Calculated properties

pyrochlore La$_{2}$Ti$_{2}$O$_{7}$ (Fd$\bar{3}$m), under biaxial strain of -1% in the (001) plane
functional: DFT-PBEsol
cell volume per atom: 13 A^3/atom
experimental value: unstrained La2Ti2O7 (P21): volume 12.65 Å³/atom (diffraction)

cubic PbTiO3 (Pm-3m)
functional: PBE+U
cell volume per atom: 13 A^3/atom
experimental value: PbTiO3 (P4mm): volume 12.68 Å³/atom (298 K, diffraction)

ilmenite-type MgGeO$_{3}$ (R$\bar{3}$), pressure: 3 GPa
functional: revPBE+D3(BJ)
cell volume per atom: 10 A^3/atom
experimental value: MgGeO3 (R-3) at ambient pressure: volume 9.67 Å³/atom (diffraction)

Y2In3AlN6 (Cm)
functional: DFT-r2SCAN
cell volume per atom: 13 A^3/atom